Simulation summary

[GGA-PBEsol] CeNi2P2 [I4/mmm]: volume = 14.2 Å^3/atom
[HSE] CdNiO2 [Pmmm]: electron effective mass m* = 0.23 m₀
[WC] rubidium calcium lutetium fluoride RbCaLuF6 [P-6]: electron effective mass m* = 0.52 m₀
[RPA@r²SCAN] intermetallic VCr7 [P4/mmm]: E_form = -0.05 eV per atom
[EAM (force field)] γ′-Ni3Al [Pm-3m], +2% biaxial strain in the (001) plane, other dimensions held: strain-induced change in total energy = 11.13 meV per atom, mean biaxial stress (tension positive) = 7.813 GPa
[GGA-PBEsol] scandium bismuth oxide ScBiO3 [C2/m]: m_h* (harmonic average over directions) = 2.044 m₀
[MACE-MPA-0 (machine-learned potential)] intermetallic HfFeRhTl [F-43m]: shear modulus (VRH average) = 59.66 GPa, aggregate Young's modulus Y (VRH) = 157.6 GPa, elastic stiffness constant C11 = 185.1 GPa, elastic stiffness constant C12 = 127.2 GPa, elastic stiffness constant C44 = 96.39 GPa, Poisson's ratio (Hill) = 0.321
[r²SCAN+D3(BJ)-ATM] C18H16N2O4 [P-1], at 3 GPa (remark: doubtful): m_h* (harmonic average over directions) = 3.660 m₀
[r²SCAN+rVV10] TlCrO2Cl2 [Pmm2], spins ferromagnetic: electron effective mass m* = 0.51 m₀
[r²SCAN] YCu2GeP [I4mm]: E_form = -0.62 eV per atom
[PBEsol+U] cesium manganese bromide CsMnBr3 [P63/mmc], (0001) in-plane biaxial strain of +2%, no out-of-plane cell relaxation (remark: not the ground state): largest local spin magnetic moment μ_spin = 4.645 μ_B, strain-induced change in total energy = 2.575 meV per atom, mean biaxial stress (tension positive) = 0.594 GPa [lab value: unstrained CsMnBr3 (P63/mmc): ordered moment 3.3 μB (for Mn, neutron diffraction)]
[HSE] SrRuTeO6 [P312], -1.5% biaxial strain in the (0001) plane: length of lattice vector a = 5.141 Å, c = 5.460 Å, ρ_calc = 5.479 g/cc, average nearest-neighbour interatomic distance = 1.995 Å, shortest O–neighbor distance in the first coordination shell = 1.920 Å, distance from O to its farthest first-shell neighbor = 1.974 Å
[r²SCAN] magnesium hafnium nitride MgHf3N4 [I4/mmm], ε = +2.25% along [001], all other strain components zero: DOS within ~0.2 eV of E_F = 0.191 states/eV per atom, uniaxial tensile stress (negative in compression) = 10.27 GPa
[PET-OMAD-S (machine-learned potential)] lanthanum palladium arsenide La2PdAs2 [P63/mmc]: volume = 24.5 Å^3/atom
[r²SCAN+D3(BJ)] C4H4N8O2 [P21/c], -1.2% axial strain in the [001] direction: m_h* (harmonic average over directions) = 2.965 m₀, strain-induced change in total energy = 0.005 meV per atom, uniaxial tensile stress (negative in compression) = -0.038 GPa
[MS-PBEl] A15 V3Au [Pm-3n], +1% uniaxial strain along [001]: computed band gap = 0.00 eV [lab value: unstrained V3Au (A15, Pm-3n): band gap 0 eV (a metal, no gap)]